Relaxed structures from a DFT study of interstitial Li in MoS2 (R3m)

They can include metastable forms and reference structures, such as a clean host or a free molecule. Learned potentials proposed many of the starting structures, and made any amorphous part.

A periodic cell (LiMo16S32, charge +1), relaxed in r2SCAN+rVV10:
49
Lattice="6.3508 -3.6667 -6.1949 0 7.3333 -6.1949 6.3508 3.6667 6.1949" pbc="T T T"
Mo 6.348 3.663 -12.384
Li 7.939 4.582 -9.221
S 6.344 -1.83 -7.736
S 4.761 0.917 -7.722
S 7.94 0.919 -7.726
S 3.177 3.662 -7.722
S 6.328 3.652 -7.694
S 1.589 6.405 -7.736
S 4.768 6.413 -7.727
S 7.94 6.442 -7.695
S 11.112 6.413 -7.727
Mo 4.753 -0.912 -6.173
Mo 7.94 -0.913 -6.189
Mo 3.177 1.832 -6.164
Mo 6.352 1.82 -6.159
Mo 9.527 1.82 -6.16
Mo 1.589 4.569 -6.173
Mo 4.754 4.588 -6.159
Mo 11.126 4.589 -6.16
Mo 3.181 7.329 -6.189
Mo 6.341 7.337 -6.16
Mo 9.539 7.337 -6.16
Mo 7.94 4.582 -6.148
S 6.34 -1.828 -4.641
S 4.758 0.913 -4.608
S 7.94 0.904 -4.61
S 3.172 3.661 -4.607
S 6.346 3.662 -4.604
S 9.534 3.662 -4.604
S 1.589 6.401 -4.642
S 4.754 6.421 -4.61
S 7.94 6.422 -4.605
S 11.126 6.421 -4.61
S 3.185 1.837 -1.541
S 6.355 1.834 -1.528
S 9.524 1.835 -1.528
S 4.768 4.583 -1.527
S 7.94 4.582 -1.524
S 3.2 7.319 -1.499
S 6.353 7.329 -1.528
Mo 7.94 2.748 0.031
Mo 4.775 2.755 0.022
Mo 6.351 5.499 0.031
S 3.188 1.839 1.554
S 6.353 1.837 1.586
S 9.527 1.837 1.586
S 4.77 4.58 1.587
S 7.939 4.582 1.586
S 6.356 7.328 1.587

A periodic cell (LiMo16S32, charge +1), relaxed in r2SCAN+rVV10 with forces of up to 0.26 eV/Å left:
49
Lattice="6.3508 -3.6667 -6.1949 0 7.3333 -6.1949 6.3508 3.6667 6.1949" pbc="T T T"
S 6.336 3.66 -7.792
S 7.91 6.392 -7.761
Mo 6.325 1.829 -6.247
Mo 4.755 4.572 -6.235
Mo 7.931 4.557 -6.229
Mo 9.521 7.319 -6.212
S 6.353 -1.843 -4.682
S 4.752 0.909 -4.681
S 7.897 0.917 -4.709
S 9.519 3.643 -4.68
S 3.165 3.654 -4.681
S 6.334 3.653 -4.68
S 1.583 6.401 -4.681
S 4.748 6.402 -4.68
S 7.925 6.399 -4.672
S 11.113 6.399 -4.673
Li 9.412 0.028 -3.098
S 4.755 -0.93 -1.598
S 3.165 1.815 -1.614
S 6.348 1.819 -1.602
S 9.519 1.845 -1.568
S 1.569 4.579 -1.611
S 4.759 4.578 -1.614
S 7.932 4.574 -1.599
S 11.098 4.575 -1.599
S 3.166 7.325 -1.601
S 6.345 7.324 -1.6
S 9.517 7.323 -1.595
S 4.776 10.059 -1.572
Mo 3.167 -0.024 -0.052
Mo 1.574 2.733 -0.065
Mo 4.759 2.735 -0.068
Mo 3.165 5.493 -0.063
Mo 6.351 5.492 -0.052
Mo 6.332 -0.006 -0.033
Mo 7.92 2.742 -0.035
Mo 11.118 2.742 -0.036
Mo 9.516 5.485 -0.041
Mo 4.756 8.226 -0.036
Mo 7.93 8.238 -0.042
S 3.172 1.805 1.48
S 6.332 1.828 1.514
S 9.52 1.828 1.522
S 4.763 4.575 1.478
S 7.929 4.577 1.514
S 6.348 7.318 1.513
S 7.93 2.735 4.595
S 6.339 5.487 4.592
Mo 6.352 3.658 6.159

A periodic cell (LiMo32S64, charge +1), relaxed in r2SCAN+rVV10:
97
Lattice="-12.7017 0 0 -6.3508 -11 0 -6.3508 -3.6667 12.3898" pbc="T T T"
Mo -19.05 -10.998 0.001
Mo -15.881 -10.999 0.001
Mo -12.713 -10.996 0.012
Mo -9.516 -10.996 0.012
Mo -17.465 -8.254 0.001
Mo -14.291 -8.251 0.004
Mo -11.114 -8.251 0.005
Mo -7.938 -8.251 0.004
Mo -15.88 -5.511 0.012
Mo -12.703 -5.5 0.005
Mo -9.526 -5.5 0.005
Mo -6.349 -5.512 0.012
Mo -14.281 -2.743 0.012
Mo -11.114 -2.749 0.004
Mo -7.948 -2.743 0.012
Mo -4.763 -2.75 0.022
S -15.879 -9.168 1.557
S -12.704 -9.163 1.562
S -9.524 -9.163 1.562
S -6.349 -9.168 1.557
S -14.287 -6.421 1.562
S -11.114 -6.417 1.558
S -7.941 -6.421 1.562
S -4.763 -6.427 1.565
S -12.697 -3.667 1.562
S -9.531 -3.667 1.562
S -6.356 -3.67 1.565
S -3.17 -3.67 1.565
S -11.114 -0.915 1.557
S -7.947 -0.912 1.565
S -4.763 -0.911 1.565
S -1.58 -0.912 1.565
S -19.05 -10.999 4.635
S -15.879 -10.999 4.635
S -12.704 -11.005 4.627
S -9.523 -11.005 4.627
S -17.464 -8.252 4.635
S -14.297 -8.255 4.626
S -11.114 -8.259 4.619
S -7.93 -8.255 4.626
S -15.882 -5.5 4.627
S -12.709 -5.496 4.619
S -9.518 -5.496 4.619
S -6.345 -5.501 4.627
S -4.763 -2.75 4.63
S -14.291 -2.746 4.627
S -11.113 -2.74 4.626
S -7.936 -2.746 4.627
Mo -17.465 -10.083 6.19
Mo -14.288 -10.086 6.184
Mo -11.114 -10.097 6.178
Mo -7.941 -10.086 6.184
Mo -15.879 -7.331 6.184
Mo -12.709 -7.337 6.165
Mo -9.52 -7.337 6.165
Mo -6.35 -7.331 6.184
Mo -14.302 -4.577 6.178
Mo -11.114 -4.576 6.165
Mo -7.927 -4.577 6.178
Mo -4.764 -4.582 6.185
Mo -12.705 -1.834 6.184
Mo -9.524 -1.834 6.184
Mo -6.35 -1.834 6.185
Mo -3.177 -1.834 6.185
S -19.054 -11.001 7.743
S -15.875 -11.001 7.743
S -12.701 -11.005 7.739
S -9.527 -11.005 7.739
S -11.114 -8.265 7.711
S -17.465 -8.248 7.742
S -14.288 -8.249 7.734
S -7.94 -8.25 7.734
S -15.881 -5.498 7.739
S -12.714 -5.493 7.711
S -9.514 -5.493 7.711
S -6.348 -5.498 7.739
S -11.114 -2.752 7.734
S -4.763 -2.751 7.742
S -14.293 -2.749 7.739
S -7.935 -2.749 7.739
Li -11.115 -6.416 9.33
S -22.227 -12.834 10.836
S -19.055 -12.832 10.842
S -15.874 -12.832 10.842
S -12.702 -12.834 10.837
S -20.64 -10.087 10.842
S -17.464 -10.084 10.841
S -14.289 -10.087 10.842
S -11.114 -10.088 10.842
S -19.049 -7.332 10.842
S -15.879 -7.332 10.842
S -17.464 -4.584 10.837
S -14.293 -4.582 10.842
S -7.935 -4.582 10.842
S -12.724 -7.347 10.864
S -9.503 -7.347 10.864
S -11.114 -4.557 10.864

A periodic cell (LiMo16S32, charge +1), relaxed in HSE06:
49
Lattice="6.3508 -3.6667 -6.1949 0 7.3333 -6.1949 6.3508 3.6667 6.1949" pbc="T T T"
Mo 6.349 3.662 -12.384
Li 7.939 4.582 -9.221
S 6.343 -1.829 -7.717
S 4.761 0.918 -7.703
S 7.939 0.92 -7.707
S 3.176 3.663 -7.703
S 6.328 3.653 -7.675
S 9.551 3.653 -7.675
S 1.589 6.405 -7.717
S 4.767 6.413 -7.707
S 7.939 6.443 -7.676
S 11.111 6.414 -7.708
Mo 4.754 -0.913 -6.173
Mo 7.94 -0.914 -6.189
Mo 3.177 1.831 -6.164
Mo 6.353 1.819 -6.159
Mo 9.527 1.819 -6.16
Mo 1.589 4.568 -6.173
Mo 4.754 4.587 -6.159
Mo 11.126 4.588 -6.16
Mo 3.181 7.329 -6.189
Mo 6.342 7.337 -6.16
Mo 9.539 7.336 -6.16
Mo 7.94 4.581 -6.148
S 6.34 -1.828 -4.66
S 1.589 6.401 -4.661
S 4.759 0.913 -4.627
S 7.94 0.904 -4.629
S 3.172 3.661 -4.627
S 6.347 3.662 -4.623
S 9.534 3.662 -4.623
S 4.754 6.421 -4.629
S 7.94 6.422 -4.624
S 11.126 6.421 -4.629
S 3.184 1.838 -1.522
S 6.354 1.835 -1.508
S 9.524 1.835 -1.509
S 4.767 4.584 -1.508
S 7.939 4.583 -1.505
S 6.352 7.329 -1.508
Mo 7.94 2.747 0.031
Mo 4.775 2.754 0.022
Mo 6.352 5.498 0.031
S 3.189 1.839 1.535
S 6.353 1.837 1.567
S 9.527 1.837 1.567
S 4.77 4.58 1.568
S 7.939 4.582 1.567
S 6.357 7.328 1.568

A periodic cell (LiMo16S32, net moment 1 μB), relaxed in HSE06 with forces of up to 0.12 eV/Å left:
49
Lattice="6.3508 -3.6667 -6.1949 0 7.3333 -6.1949 6.3508 3.6667 6.1949" pbc="T T T"
Li 7.939 4.581 -9.213
S 6.339 -1.829 -7.707
S 4.76 0.918 -7.698
S 7.941 0.916 -7.703
S 3.175 3.66 -7.7
S 6.324 3.653 -7.675
S 9.555 3.65 -7.679
S 1.588 6.404 -7.703
S 4.763 6.417 -7.708
S 7.938 6.44 -7.672
S 11.111 6.415 -7.708
Mo 4.755 -0.904 -6.169
Mo 7.938 -0.917 -6.187
Mo 3.175 1.834 -6.163
Mo 6.358 1.812 -6.162
Mo 9.527 1.815 -6.163
Mo 1.59 4.554 -6.17
Mo 4.742 4.604 -6.163
Mo 7.946 4.566 -6.152
Mo 11.126 4.602 -6.163
Mo 3.188 7.332 -6.187
Mo 6.325 7.344 -6.163
Mo 9.55 7.34 -6.162
Mo 12.688 7.331 -6.187
S 6.343 -1.831 -4.659
S 1.588 6.407 -4.663
S 4.761 0.915 -4.63
S 7.942 0.903 -4.637
S 3.175 3.661 -4.629
S 6.34 3.661 -4.637
S 9.54 3.659 -4.635
S 4.754 6.422 -4.632
S 7.939 6.42 -4.642
S 11.123 6.42 -4.631
S 3.189 1.839 -1.514
S 6.352 1.838 -1.503
S 9.528 1.837 -1.5
S 4.771 4.584 -1.505
S 7.941 4.58 -1.498
S 6.35 7.327 -1.503
Mo 7.938 2.745 0.032
Mo 4.781 2.763 0.025
Mo 6.357 5.496 0.032
S 3.188 1.837 1.535
S 6.352 1.837 1.563
S 9.529 1.836 1.563
S 4.771 4.581 1.565
S 7.942 4.58 1.563
S 6.351 7.327 1.563

A periodic cell (LiMo16S32, charge +1), relaxed in DD-RSH-CAM:
49
Lattice="6.3508 -3.6667 -6.1949 0 7.3333 -6.1949 6.3508 3.6667 6.1949" pbc="T T T"
Mo 6.349 3.662 -12.384
Li 7.939 4.582 -9.221
S 6.343 -1.829 -7.717
S 4.761 0.918 -7.702
S 7.939 0.92 -7.707
S 3.176 3.663 -7.703
S 6.328 3.653 -7.675
S 9.551 3.653 -7.675
S 1.589 6.405 -7.716
S 4.767 6.413 -7.707
S 7.939 6.443 -7.676
S 11.111 6.414 -7.707
Mo 4.754 -0.913 -6.173
Mo 7.94 -0.914 -6.189
Mo 3.177 1.831 -6.164
Mo 6.353 1.819 -6.159
Mo 9.527 1.819 -6.16
Mo 1.589 4.568 -6.173
Mo 4.754 4.587 -6.159
Mo 11.126 4.588 -6.16
Mo 3.181 7.329 -6.189
Mo 6.342 7.337 -6.16
Mo 9.539 7.336 -6.16
Mo 7.94 4.581 -6.148
S 6.34 -1.828 -4.661
S 1.589 6.401 -4.661
S 4.759 0.913 -4.628
S 7.94 0.904 -4.63
S 3.172 3.661 -4.627
S 6.347 3.662 -4.624
S 9.534 3.662 -4.624
S 4.754 6.421 -4.629
S 7.94 6.422 -4.624
S 11.126 6.421 -4.63
S 3.184 1.838 -1.522
S 6.354 1.835 -1.508
S 9.524 1.835 -1.508
S 4.767 4.584 -1.507
S 7.939 4.583 -1.505
S 6.352 7.329 -1.508
Mo 7.94 2.747 0.031
Mo 4.775 2.754 0.022
Mo 6.352 5.498 0.031
S 3.189 1.839 1.534
S 6.353 1.837 1.567
S 9.527 1.837 1.567
S 4.77 4.58 1.567
S 7.939 4.582 1.567
S 6.357 7.328 1.568

A periodic cell (LiMo16S32, net moment 1 μB), relaxed in DD-RSH-CAM with forces of up to 0.12 eV/Å left:
49
Lattice="6.3508 -3.6667 -6.1949 0 7.3333 -6.1949 6.3508 3.6667 6.1949" pbc="T T T"
Li 7.939 4.581 -9.212
S 6.34 -1.829 -7.708
S 4.76 0.918 -7.698
S 7.941 0.916 -7.704
S 9.556 3.65 -7.679
S 3.176 3.66 -7.698
S 6.324 3.653 -7.674
S 1.588 6.404 -7.703
S 4.763 6.417 -7.708
S 7.938 6.441 -7.672
S 11.112 6.415 -7.708
Mo 4.756 -0.906 -6.169
Mo 7.938 -0.916 -6.187
Mo 3.174 1.833 -6.163
Mo 6.358 1.812 -6.162
Mo 9.526 1.814 -6.163
Mo 1.591 4.554 -6.169
Mo 4.742 4.604 -6.162
Mo 7.947 4.565 -6.153
Mo 11.126 4.602 -6.163
Mo 3.188 7.332 -6.187
Mo 6.325 7.344 -6.163
Mo 9.55 7.34 -6.163
Mo 12.688 7.332 -6.187
S 6.343 -1.831 -4.659
S 1.588 6.408 -4.663
S 4.761 0.915 -4.63
S 7.942 0.903 -4.636
S 3.175 3.66 -4.628
S 6.34 3.661 -4.636
S 9.54 3.659 -4.635
S 4.754 6.422 -4.632
S 7.938 6.42 -4.643
S 11.123 6.42 -4.632
S 3.189 1.84 -1.512
S 6.352 1.838 -1.503
S 9.528 1.837 -1.501
S 4.771 4.584 -1.504
S 7.941 4.581 -1.499
S 6.35 7.327 -1.503
Mo 7.938 2.746 0.031
Mo 4.781 2.762 0.025
Mo 6.357 5.496 0.032
S 3.187 1.837 1.536
S 6.352 1.837 1.563
S 9.529 1.836 1.562
S 4.771 4.581 1.565
S 7.941 4.58 1.563
S 6.351 7.327 1.563
